First-principles data

## CdCl2 in R-3m
DFT (LDA) results
calculated lowest direct bandgap: 3.361 eV
experiment: band gap = 6.4 eV (single crystal, near-normal-incidence reflectance)

## ordered AlP0.2As0.8 in #160
hybrid DFT (HSE06) results
calculated lowest direct bandgap: 2.717 eV